Simulation summary

Formula	Symmetry	Case	Theory	Remark	Result	measured
InBSb2	P3m1	-	DFT (PBE)	-	electronic DOS in a window of about ±0.2 eV centered on the Fermi energy 0.253 states/eV per atom; average band velocity magnitude at E_F 4.758 10⁵ m/s	-
K2GeBr6	Fm-3m	-	DFT (r2SCAN)	-	mass density 3.718 g/cm3; mean nearest-neighbour distance 2.754 Å; a-axis lattice constant 10.40 Å; closest interatomic contact involving potassium 3.680 Å	-
Sr2ScNbO6	P4/mmm	-	HSE03	-	computed energy band gap 1.8 eV	-
MnFePtCo5	Pmmm	-	DFT (PBEsol)	-	net magnetization 1.8 μB per atom	-
Ge2COS	Cc	+0.75% biaxial strain in the (001) plane	DFT (PBE)	-	a-axis lattice constant 9.837 Å; b-axis length 6.547 Å; c lattice constant 5.735 Å; mass density 3.696 g/cm3; mean nearest-neighbour distance 1.921 Å; minimum distance from C to its nearest neighbors 1.872 Å	-
GeSi3O8	P3	+2% biaxial strain in the (10-10) plane, other dimensions held	DFT (PBE)	doubtful	strain energy E_s 6.515 meV atom⁻¹	-
Al4SeS3	P-6m2	-	PET-OMat-S+D3(BJ) (machine-learned potential)	-	max. Γ phonon freq. (computed cell) 478.4 1/cm; relative energy vs. P3m1 ordering 0.086 meV atom⁻¹	-
Al2PAs	R3m	at 6 GPa	revPBE+D3(BJ)	-	computed E_g (direct) 2.205 eV	-
erniggliite (Tl2As2SnS6)	-	-2.4% biaxial strain in the (0001) plane	PET-OMAD-S (machine-learned potential)	-	atomic volume 24 Å3/atom	unstrained Tl2As2SnS6 (P-3): volume 25.17 Å³/atom (diffraction)
RbNaMnO2	Cccm	-	DFT (r2SCAN)	-	largest local magnetic moment (spin contribution) 4.320 μ_B	-
HfSi2O6	C222	at 4 GPa	HSE06@PBE	-	computed energy band gap 6.7 eV	-
Mo4S3Se4Te	Pm	-	PBE+D3(BJ)	-	a-axis lattice constant 5.627 Å; b-axis length 3.255 Å; c lattice constant 12.62 Å; mass density 6.632 g/cm3; mean nearest-neighbour distance 2.469 Å; ∠(a, c) of the conventional cell 90.64 degrees	-
BaCd2P2	P-3m1	-1.6% biaxial strain in the (0001) plane	DFT (PBE)	-	lowest optical phonon frequency at Γ (imaginary shown as negative) 68.10 1/cm	-
CdHgSeTe	P3m1	-	DFT (r2SCAN)	doubtful: it includes the strain energy of another functional's geometry	E_f -0.4 eV per atom	-
NiPt	R-3m	-	DFT (PBE)	-	atomic volume 14 Å3/atom	-
SiO2	P6222	+1% uniaxial strain along [0001], other dimensions held	DFT (r2SCAN)	doubtful	hole effective mass m_h* harmonically averaged over directions 2.660 m_e	-
IrNiSi4	R-3m	-	DFT (PBE)	-	atomic volume 15 Å3/atom	-
6H-germanium carbide	-	started as P63mc (form 1)	DFT (PBEsol)	-	bulk modulus 186 GPa	-
Cd4SSe2Te	Pm	-	rSCAN	-	computed E_g (direct) 0.886 eV	-
CsYNi4As4	C2/m	-	DFT (PBEsol)	-	E_f -0.5 eV per atom	-
cubic perovskite lead metagermanate	-	+1% uniaxial strain along [001]	DFT (PBEsol)	-	computed energy band gap 0.0 eV	PbGeO3 (phase not stated): optical gap 3.94 eV (powder, nanostructure, flower-like microstructures of nanorods 100-300 nm wide, optical absorption edge)
Y2HfGeO7	Cm	-	LAK	-	electron band mass 0.47 m_e	-
SnSi4C5	R3m	+2% biaxial strain in the (10-10) plane, other dimensions held	GFN1-xTB (tight binding)	-	computed E_g (direct) 2.315 eV	-
C2SiN4	Cc	+1.5% shear strain between [010] and [001]	MACE-MPA-0 (machine-learned potential)	-	strain energy E_s 0.506 meV atom⁻¹; shearing stress (τ) 1.401 GPa	-
Na9Ga4	Cmcm	at 3 GPa	DFT (r2SCAN)	-	atomic volume 23 Å3/atom	-
titanium orthosilicate	C2	-	DFT (PBEsol)	-	atomic volume 20 Å3/atom	-
PbAl2SnO6	I-42m	-	SevenNet-0 (machine-learned potential)	-	atomic volume 11 Å3/atom	-
InAlNSb	P3m1	+3% shear strain between [11-20] and [1-100]	PBEsol+D3	doubtful	average band velocity magnitude at E_F 4.163 10⁵ m/s	-
CuSnAl4O8	C2/m	-	SevenNet-l3i5 (machine-learned potential)	-	E_f -2.2 eV per atom	-
Ag2SnF6	P-31m	-	DFT (PBE)	-	lowest optical phonon frequency at Γ (imaginary shown as negative) 27.56 1/cm	-
Al4HfGeSi2O14	Cm	-	DFT (r2SCAN)	-	E_f -3.1 eV per atom	-
Mg2PtPb	P63/mmc	-	WC	-	atomic volume 21 Å3/atom	-